DFT-r2SCAN gives intermetallic VIr2 in #141 a volume per atom of 13.8 Å^3/atom.
DFT-HSE06 predicts that ordered ZnS0.25Se0.75 in #156 has a volume per atom of 22.4 Å^3/atom.
DFT-r2SCAN predicts that ScKRbSbTe4 in #10 has a volume per atom of 35.3 Å^3/atom.
PET-OMat-S (machine-learned potential) predicts that intermetallic SrPd2Ga in #59 has a volume per atom of 22.6 Å^3/atom.
DFT-r2SCAN predicts that SnCdAg2S3Se in #8 has a volume per atom of 25.3 Å^3/atom.
DFT-PBEsol gives intermetallic BaAgBi in #129 a volume per atom of 31.7 Å^3/atom. Experiment gives BaAgBi (P63/mmc) a volume of 32.39 Å³/atom (diffraction).
DFT-r2SCAN predicts that BaRuP in P4/nmm has a volume per atom of 27.4 Å^3/atom.
PET-OMat-S (machine-learned potential) gives intermetallic Nb3V3IrAu in #146 a volume per atom of 15.9 Å^3/atom.
SevenNet-l3i5 (machine-learned potential) predicts that Zr2CoSi in Pmc21 has a volume per atom of 17.3 Å^3/atom.
DFT-HSE06 predicts that MgSc2MnO6 in R-3 has a volume per atom of 10.5 Å^3/atom.
DFT-PBEsol gives Y2Ni2Si (yttrium nickel silicide) in #12 a volume per atom of 17.3 Å^3/atom.
DFT-PBEsol gives Ta3B2 (tantalum boride) in #127 a volume per atom of 12.4 Å^3/atom.
DFT-PBEsol gives ordered Cd0.4Zn0.6Se0.4Te0.6 in #8 a volume per atom of 27.9 Å^3/atom.
DFT-HSE06 predicts that ordered Mg0.75Zn0.25Se0.25S0.5Te0.25 in #25 has a volume per atom of 25.1 Å^3/atom.
PET-OMat-S (machine-learned potential) predicts that ordered Al0.2In0.8P0.4Sb0.6 in #8 has a volume per atom of 30.8 Å^3/atom.
PET-OMat-S (machine-learned potential) gives Cd6S5Se in Cm a volume per atom of 26.8 Å^3/atom.